How well do first-principles methods describe PON3H6 (P21/c)?

Volume
- calculated, r²SCAN+rVV10: 8.49 Å³/atom
- measured: 9.05 Å³/atom (diffraction)